Simulation summary

Calculations on MoF<sub>3</sub> [R-3c] with r2SCAN+U yield a formation enthalpy of -2.79 eV atom⁻¹.
With r2SCAN+rVV10, we obtain for ScTl<sub>3</sub>Si<sub>2</sub>Te<sub>6</sub> [P-31c] a formation enthalpy of -0.50 eV atom⁻¹.
Calculations on ordered Al<sub>2</sub>CSe<sub>0.5</sub>S<sub>0.5</sub> [I-4] with r²SCAN yield a formation enthalpy of -0.64 eV atom⁻¹.
With HSE06+D3, we obtain for BaGeAs<sub>2</sub> [C2/c] a formation enthalpy of -0.73 eV atom⁻¹.
With r²SCAN, we obtain for PtGa2Te2 [R-3m] a formation enthalpy of -0.37 eV atom⁻¹.
With r2SCAN+rVV10, we obtain for MoB<sub>2</sub>S<sub>4</sub> [P-3m1] a formation enthalpy of -0.69 eV atom⁻¹.
Calculations on Ti<sub>3</sub>Se<sub>4</sub> [P6<sub>3</sub>/m] with r2SCAN+D4 yield a formation enthalpy of -1.38 eV atom⁻¹.
With GGA-PBEsol, we obtain for BeCu [P4/nmm] a formation enthalpy of -0.06 eV atom⁻¹.
With r2SCAN+rVV10, we obtain for β-GeBr<sub>4</sub> a formation enthalpy of -0.67 eV atom⁻¹.
With r²SCAN, we obtain for Si<sub>2</sub>ON<sub>2</sub> [Cmc2<sub>1</sub>] a formation enthalpy of -1.83 eV atom⁻¹. In experiments on it, the formation enthalpy is -888 kJ/mol, or -1.84 eV/atom (powder, 298.15 K, Knudsen-cell mass spectrometry).
Calculations on PdNiO<sub>3</sub> [R-3] with r²SCAN yield a formation enthalpy of -0.80 eV atom⁻¹.
With r2SCAN+rVV10, we obtain for SbB3N3 [P3] a formation enthalpy of -1.18 eV atom⁻¹.